Simulation summary

SCAN predicts that ordered Hf0.5Zr0.5SiO4 (I-4m2) (+4.5% (001) biaxial strain) has a theoretical band gap of 4.98 eV.
rev-vdW-DF2 gives AlBN2 (P-62m) (under 1 GPa) a theoretical band gap of 2.39 eV.
PBE0@PBE predicts that ordered Cd0.25Zn0.75S0.5Te0.5 (Cmm2) (Cmm2-type ordering) has a theoretical band gap of 2.33 eV.
HSEsol+SOC predicts that CuAu-ordered GaAlAs2 (P-4m2) has a theoretical band gap of 1.49 eV.
HSE06@PBE gives BiCdO2Cl (P21/m) a theoretical band gap of 3.99 eV.
PBE0 predicts that SiO2 (C2) (-2% strain applied along the [010] axis) has a theoretical band gap of 8.32 eV. When unstrained SiO2 (phase not stated) is measured, the band gap is 9.0 eV (indirect).
LDA gives PbBaSO6 (F-43m) a theoretical band gap of 0.00 eV.
HSE06@PBE gives NbTa2AsO10 (Amm2) (+3% (001) biaxial strain) a theoretical band gap of 4.42 eV.
PBE gives ordered Ga0.5In0.5P0.5Sb0.5 (Pmm2) (-1% (001) biaxial strain) a theoretical band gap of 0.00 eV.
LDA predicts that MoW2Si6 (C222) (+1.6% (100) biaxial strain) has a theoretical band gap of 0.00 eV.
PBE gives TiCaBaO4 (I4mm) a theoretical band gap of 1.85 eV.
optB86b-vdW gives HfGeSi4N8 (Pm) (-1.2% (001) biaxial strain) a theoretical band gap of 2.77 eV.
SCAN gives a 2D form of TiHf2S3Se3 (+3% equibiaxial in-plane strain) a theoretical band gap of 0.88 eV.
HSE06@PBE gives Zr2PbBaO6 (I-42m) a theoretical band gap of 4.61 eV.
HSE06 predicts that zinc-blende AlP (F-43m) has a theoretical band gap of 2.28 eV. In experiments on AlP (F-43m), the band gap is 2.45 eV (zincblende, 298 K, indirect).
r²SCAN+rVV10 gives olivine-type Al2BeO4 a theoretical band gap of 6.95 eV. Measurements on it find a band gap of 9.0 eV (approximate value).
revPBE predicts that ordered Mg0.75Hg0.25O (Cmmm) (-0.75% (100) biaxial strain) has a theoretical band gap of 0.79 eV.
WC gives W2HfTaN4 (Pmm2) (Pmm2 chemical order, 44% hetero-pairs) a theoretical band gap of 0.00 eV.
PBE predicts that In2Ba3O6 (I4/mmm) (-1.6% (100) biaxial strain) has a theoretical band gap of 0.99 eV. As measured, unstrained In2Ba3O6 (tetragonal, I4/mmm) has a band gap of 2.8 eV (powder).
SCAN predicts that a 2D form of WAsBr has a theoretical band gap of 1.03 eV.
HSE06 gives Zr2Sr3O7 (I4/mmm) a theoretical band gap of 4.75 eV.
PBEsol predicts that SnAl2Ba3O8 (Cm) has a theoretical band gap of 1.92 eV.
PBE predicts that a 2D form of ordered PbS0.5Se0.5 (+2% in-plane uniaxial strain perpendicular to the shortest lattice vector) has a theoretical band gap of 1.39 eV.
GW (G0W0 from PBE) gives YAlN2 (P3m1) (on the lattice of InAlN2) a theoretical band gap of 2.62 eV.
PBE+rVV10L gives V2H (C2/m) (+1% (001) biaxial strain) a theoretical band gap of 0.00 eV. In the lab, unstrained VH0.5 (alloy) shows a band gap of 0 eV (a metal, no gap).
PBE predicts that beta-Si3N4 (P63/m) (under uniaxial strain of +2% in the [1-100] direction, other dimensions fixed) has a theoretical band gap of 4.33 eV. When unstrained Si3N4 (amorphous) is measured, the band gap is 5.0 eV (298 K).
HSE06@PBE gives rock-salt KF a theoretical band gap of 8.39 eV. In the lab, it shows a band gap of 10.7 eV (rocksalt).
HSE06@PBE predicts that a sheet of HfPt2SSe5 (+2% uniaxial strain along a shortest lattice vector, other dimensions held) has a theoretical band gap of 1.42 eV.
PBE predicts that Sn5S4Se (Immm) (on the lattice of Pb5S4Se) has a theoretical band gap of 0.00 eV. As measured, SnS0.8Se0.2 (alloy, orthorhombic, Pnma) has a smallest direct gap of 1.2 eV (film, UV-Vis transmission).
RPBE predicts that TaCo3 (R-3m) (at 5 GPa) has a theoretical band gap of 0.00 eV.
PBE0 predicts that SnRb2Cl6 (P4/mnc) (fixed K2SnCl6 cell) has a theoretical band gap of 4.45 eV. As measured, unstrained SnRb2Cl6 (Fm-3m) has an optical gap of 4.42 eV (powder, diffuse reflectance).
HSE06@PBE gives AlGa5As6 (C222) a theoretical band gap of 1.03 eV.